DFT results

ZnNi2B2O6 (Pnnm, no. 58) by r²SCAN+U => cell volume per atom 9.2 Å³/atom
Mn2LiF6 (Pc, no. 7) by r²SCAN+U => cell volume per atom 11.6 Å³/atom
CrF2 (P21/c, no. 14) by PBE0 => cell volume per atom 13.3 Å³/atom [observed: volume 12.96 Å³/atom (diffraction)]
LaRhTe (R3m) by r2SCAN => cell volume per atom 25.1 Å³/atom